Simulation summary

Ge2STe (Cm) / DFT (PBE) / mean atomic volume 25 A^3/atom
Ni (Fm-3m, #225), substitutional Fe (Fe_Ni), sublattice concentration 1/27 / MACE-MPA-0 (machine-learned potential) / energy of substitution -0.3 eV
NbO5Ta (Pmm2, #25), neutral antisite Nb on the Ta sublattice (Nb_Ta), 28-atom simulation cell / DFT (PBE) / average outward relaxation of the first-neighbor shell around the defect -0.001 Å / displacement d_max of the most displaced host atom 0.035 Å
CsCl-type AlRu / RPBE / computed energy gap 0.0 eV [experiment: band gap 0 eV (metallic, no gap)]
MgCd2Cl6 (P-31m) / PBE+D3(BJ) / conduction-band effective mass 0.40 m0
NbTe4W (Pmn21, #31), 2D form, layer count 2 / PBE+D3(BJ) / WF 4.7 eV
HfO8Ti2V (P-1, #2) / hybrid DFT (HSE06) / maximum atom-resolved spin moment 0.980 Bohr magnetons
AgCuIn6 (C2/m, #12), (110) surface plane, 7.8 Å thick film / SevenNet-l3i5 (machine-learned potential) / specific surface energy 0.3 J m⁻²
rocksalt SrTe (Fm-3m, #225), (110) surface plane, 4.8 Å thick film / PW91 (remark: doubtful: it includes the strain energy of another functional's geometry) / specific surface energy 0.5 J m⁻²
Hf3S5Se (Cm, #8), 2D form, layer count 2 / optB88-vdW / computed energy gap 1.0 eV [experiment: bulk Hf3S5Se (alloy, P-3m1): band gap 1.73 eV (300 K, optical absorption edge)]
PbCl2-type S2Th (Pnma, #62), (001) surface plane, 8.6 Å thick film / DFT (PBEsol) / conduction band minimum below the vacuum level 3.9 eV
In3AlAs4 (Pmm2) / DFT (PBE) / unit cell dimension a 4.286 Å / cell length b 8.595 Å / length of lattice vector c 6.071 Å / mass per unit volume 4.983 g/cm3 / mean distance to the closest neighbouring atom 2.581 Å / average distance from As to its 4 nearest neighbors 2.630 Å